Computed values

Task: estimate the GGA-PBE result for Al₃As₂Sb in No. 156 (constrained to the Ga₃As₂Sb lattice) (remark: without LO-TO splitting).
Answer: maximum zone-center phonon frequency (no LO-TO splitting) 356 cm-1

Task: estimate the PET-MAD-S 1.6+D3(BJ) (machine-learned potential) result for Ba2ZrTiO6 in Amm2 (+2% biaxial strain in the (100) plane, other dimensions held) (remark: without LO-TO splitting).
Answer: maximum zone-center phonon frequency (no LO-TO splitting) 699 cm-1

Q: What does GGA-PBE give for villiaumite (NaF) ((111) biaxial strain, ε = +2%) (remark: without LO-TO splitting)?
A: The maximum zone-center phonon frequency (no LO-TO splitting) is 215 cm-1.
In the lab, unstrained NaF (Fm-3m) shows a highest zone-centre phonon of 250.5 cm⁻¹.

Task: estimate the GGA-PBE result for Al₂AsSb in No. 156 (remark: without LO-TO splitting).
Answer: maximum zone-center phonon frequency (no LO-TO splitting) 345 cm-1

Q: What does LDA give for Cs₂S₃ in No. 36 ((010) biaxial strain, ε = +2%) (remark: without LO-TO splitting)?
A: The maximum zone-center phonon frequency (no LO-TO splitting) is 447 cm-1.

Q: What does SevenNet-0 (machine-learned potential) give for MgSnZn₂O₄ in No. 111 (remark: without LO-TO splitting)?
A: The maximum zone-center phonon frequency (no LO-TO splitting) is 440 cm-1.

Q: What does PET-MAD-S 1.6 (machine-learned potential) give for In3GaSe4 in Cmmm (remark: without LO-TO splitting)?
A: The maximum zone-center phonon frequency (no LO-TO splitting) is 153 cm-1.

Q: What does EAM (force field) give for Fe₄Co₃Ni in No. 25 (remark: without LO-TO splitting)?
A: The maximum zone-center phonon frequency (no LO-TO splitting) is 296 cm-1.